LiVF$_{5}$ [C2/c, #15], nonmagnetic calculation by DFT-PBE => average volume per atom 13.2 Å^3/atom
TaMoC$_{2}$ [P-3m1, #164] by DFT-PBE => enthalpy of formation -0.11 eV per atom
rock-salt HfN [Fm-3m], +2.4% biaxial strain in the (001) plane by DFT-PBE => electronic density of states near the Fermi level (within about 0.2 eV) 0.307 states/eV per atom, average Fermi velocity 10.60 10⁵ m/s
ordered Mg$_{0.5}$Zn$_{0.5}$O [P-3m1, #164], +2.4% strain applied along the [11-20] axis by PET-MAD-S 1.6 (machine-learned potential) => energy difference ΔE with respect to the unstrained lattice 4.222 meV atom⁻¹, uniaxial stress σ (positive in tension) 5.767 GPa
B2 ScRu [Pm-3m], -3.6% uniaxial strain along [001] by WC (remark: without LO-TO splitting) => ω$_{max}$(Γ) 224 cm-1
Au$_{2}$Ag$_{3}$In$_{5}$Bi$_{2}$ [Cm, #8] by DFT-PBEsol => calculated electronic band gap 0.00 eV
NaOH [Pbcm, #57], (010)-plane biaxial strain: +0.75% by DFT-PBEsol => average volume per atom 9.7 Å^3/atom; vs observed: unstrained NaOH (P21/m): volume = 10.98 Å³/atom (diffraction)
Nb4AsP3 [C2], +2.4% uniaxial strain along [010], other dimensions held by PET-OMat-S (machine-learned potential) => energy difference ΔE with respect to the unstrained lattice 6.945 meV atom⁻¹, uniaxial stress σ (positive in tension) 5.536 GPa